Computed values

[HSE06@PBE] bismuth telluride (R-3m), 2D form, thickness of 3 layers: computed band gap = 0.73 eV [measured: Bi2Te3 (R-3m): band gap 0.1 eV (film, 2 layers, Scanning tunnelling spectroscopy)]
[SCAN] LiFeP (P4/nmm), Sb substituting for P, 1 in 8 (remark: doubtful: it includes the strain energy of another functional's geometry): ΔE_sub = 1.79 eV
[DFT (PBE)] Mg2ZnO3 (Immm), (001) face, film thickness 4.5 Å: computed band gap = 0.41 eV
[PET-OMat-S (machine-learned potential)] NiAs-type nickel(II) telluride, (10-10) face, film thickness 3.4 Å: surface formation energy = 0.46 J m-2